Computed values

We ran DFT-r2SCAN on HfZrF8 [C2] and found that its heat of formation is -4.1 eV/atom. When tetragonal Rh2CoSb is calculated with DFT-r2SCAN, the heat of formation is -0.2 eV/atom. When CaLaRu2Ge2 [Pmma] is calculated with DFT-r2SCAN, the heat of formation is -0.7 eV/atom. When Zr6RuSb2 [P-62m] is calculated with DFT-r2SCAN, the heat of formation is -0.7 eV/atom. When La6TeO12 [R-3] is calculated with DFT-r2SCAN, the heat of formation is -3.3 eV/atom. When Al4CO4 (Cmc21) is measured, the formation enthalpy is -2303 kJ/mol (powder, 298.15 K, vapour pressure measurements). When Al4CO4 [I-4] is calculated with DFT-r2SCAN, the heat of formation is -2.4 eV/atom. When NaLiSb2Se4 [Imma] is calculated with r2SCAN+rVV10, the heat of formation is -0.7 eV/atom. We ran DFT-r2SCAN on perovskite GdScO3 and found that its heat of formation is -3.8 eV/atom. We ran DFT-r2SCAN on ScZrC [P4/nmm] and found that its heat of formation is -0.7 eV/atom. We ran r2SCAN+rVV10 on Na2La2Th5 [P-3m1] and found that its heat of formation is 0.0 eV/atom. When YBiAl2O6 [Pmn21] is calculated with DFT-r2SCAN, the heat of formation is -2.9 eV/atom. We ran DFT-r2SCAN on In2Mo4N3 [P-6m2] and found that its heat of formation is -0.2 eV/atom. When KAg2VO4 [C2/c] is calculated with r2SCAN+rVV10, the heat of formation is -1.6 eV/atom. When BeSi5As2 [P-4m2] is calculated with DFT-r2SCAN, the heat of formation is -0.1 eV/atom. When LiCrSi2O6 [P21/c] is calculated with r2SCAN+U, the heat of formation is -2.9 eV/atom. We ran DFT-r2SCAN on KY2PS2 [P-3m1] and found that its heat of formation is -2.1 eV/atom.